Calculations on an ultrathin sheet of Br2 Pb1 with r2SCAN meta-GGA yield a theoretical band gap of 3.28 eV. Calculations on ordered MoS1.5Se0.5 (No. 156) with optB88-vdW yield a theoretical band gap of 0.68 eV. In the lab, MoS1.5Se0.5 (alloy, P63/mmc) shows an optical gap of 1.79 eV (1 layer, photoluminescence). With DFT (PBEsol), we obtain for C6 Nb5 Ta1 (No. 189) a theoretical band gap of 0.00 eV. With DFT-LDA, we obtain for ordered Al0.5Ga0.5P0.5As0.5 (No. 160) (1/1 SL) a theoretical band gap of 1.09 eV.